When Cu3P2O8 (P-1) is measured, the volume is 10.82 Å³/atom (diffraction). Within DFT-PBEsol, Cu3P2O8 (P-1) (remark: not the ground state) is found to have a volume of 11.0 Å³ per atom.
Zn4S3Te (R3m) (at 6 GPa) was studied in PET-MAD-S 1.6 (machine-learned potential), where its volume equals 20.1 Å³ per atom.
IrCr (P4/mmm) was studied in DFT-r2SCAN (remark: doubtful: a missing or small moment may come from starting with too little spin, or none), where its volume equals 12.9 Å³ per atom.
Within DFT-PBEsol, AlIn6P3As4 (R3m) (at 1 GPa) is found to have a volume of 20.7 Å³ per atom.
Within DFT-HSE06, Pb4TiZr4Sc (P4/m) is found to have a volume of 23.3 Å³ per atom.
Zn5Cd3Te8 (R3m) (at 3 GPa) was studied in bond-order (force field), where its volume equals 28.1 Å³ per atom.
Pt4MnY2As3 (P-4m2) was studied in DFT-PBEsol, where its volume equals 18.1 Å³ per atom.
PdCsC2N2Br (I4/mmm) (at 8 GPa) was studied in DFT-HSE06, where its volume equals 20.5 Å³ per atom.
Within r2SCAN+rVV10, MnZn12 (Im-3) is found to have a volume of 14.6 Å³ per atom.
Within DFT-PBEsol, AlGa4P2As3 (Imm2) (+2.4% biaxial strain in the (010) plane) is found to have a volume of 22.5 Å³ per atom.
Within DFT-PBEsol, Hf7Mo (P4/mmm) is found to have a volume of 20.3 Å³ per atom.
Hf3B2 (P4/mbm) was studied in OFR2, where its volume equals 14.3 Å³ per atom.